Simulation summary

We ran GGA-PBEsol on a neutral missing nickel atom in Ni₃Cu₃S₈ in R3̄m, no. 166 (28-atom supercell) and found that its electronic density of states near the Fermi level (within about 0.4 eV) is 0.660 states/eV per atom. When Ta substituting for Sc in YScCu2Ga2 in P-3m1 (1 in 6) is calculated with GGA-PBEsol, the electronic density of states near the Fermi level (within about 0.4 eV) is 0.585 states/eV per atom. When FePdNi₆ in P6̄m2, no. 187 is calculated with HISS (remark: doubtful: the cells may be in different spin or electronic states, so their differences needn't come from the stated change), the electronic density of states near the Fermi level (within about 0.4 eV) is 0.232 states/eV per atom and the spin polarization ratio near the Fermi energy is -26.01 %. When Zr5Ge3O in P-31m is calculated with GGA-PBEsol, the electronic density of states near the Fermi level (within about 0.4 eV) is 0.434 states/eV per atom. We ran LDA on the neutral gallium self-interstitial in ordered LaGa₀.₅Al₃.₅ in P4mm, no. 99 (30-atom supercell) and found that its electronic density of states near the Fermi level (within about 0.4 eV) is 0.470 states/eV per atom. We ran v2-sregTM on SrWGaO₅ in C2/c, no. 15 and found that its electronic density of states near the Fermi level (within about 0.4 eV) is 0.351 states/eV per atom. When zinc at the aluminum position (11-fold site) in Pt₂Al₃ in P3̄m1, no. 164 (1 in every 27 substituted) is calculated with rev-vdW-DF2, the electronic density of states near the Fermi level (within about 0.4 eV) is 0.200 states/eV per atom. We ran r2SCAN+rVV10 on Mn₃Ir₂Pt₁₀Ga in Pmm2, no. 25 (widely separated impurity pair) and found that its electronic density of states near the Fermi level (within about 0.4 eV) is 0.701 states/eV per atom, its spin polarization ratio near the Fermi energy is 25.02 %, its total magnetization of the cell is 12.59 μ_B and its largest local magnetic moment (spin contribution) is 4.054 μ_B. When L12 MnPt₃ is calculated with r2SCAN-L, the electronic density of states near the Fermi level (within about 0.4 eV) is 0.778 states/eV per atom, the spin polarization ratio near the Fermi energy is 23.47 % and the largest local magnetic moment (spin contribution) is 3.853 μ_B. Experimentally, it has an ordered moment of 3.6 μB (for Mn, 77 K, neutron diffraction with magnetization). When Sc₆Ru₅Ag in Immm, no. 71 is calculated with r²SCAN, the electronic density of states near the Fermi level (within about 0.4 eV) is 0.557 states/eV per atom. We ran r²SCAN on a neutral As-on-Rh antisite in LaRhNiSnAs in P4/nmm (30-atom cell) and found that its electronic density of states near the Fermi level (within about 0.4 eV) is 0.506 states/eV per atom. When ordered Zr₀.₅Ti₁.₅Ge in I4mm, no. 107 is calculated with r2SCAN+SOC, the electronic density of states near the Fermi level (within about 0.4 eV) is 0.937 states/eV per atom. When scandium at the zirconium position in ZrTe in P6̄m2, no. 187 (1 in every 18 substituted) is calculated with r2SCAN+SOC, the electronic density of states near the Fermi level (within about 0.4 eV) is 0.297 states/eV per atom. We ran MS-PBEl on Hf substituting for Zr (8-fold site) in Zr5Pt3 in P63/mcm (1 in 20) and found that its electronic density of states near the Fermi level (within about 0.4 eV) is 0.983 states/eV per atom. We ran r²SCAN on lead at the silicon position in Nb₅Cu₄Si₄ in I4/m, no. 87 (1 in every 12 substituted) and found that its electronic density of states near the Fermi level (within about 0.4 eV) is 0.326 states/eV per atom. We ran r²SCAN on La₃Pt₂Pd₂Ge₄ in Immm, no. 71 and found that its electronic density of states near the Fermi level (within about 0.4 eV) is 0.616 states/eV per atom.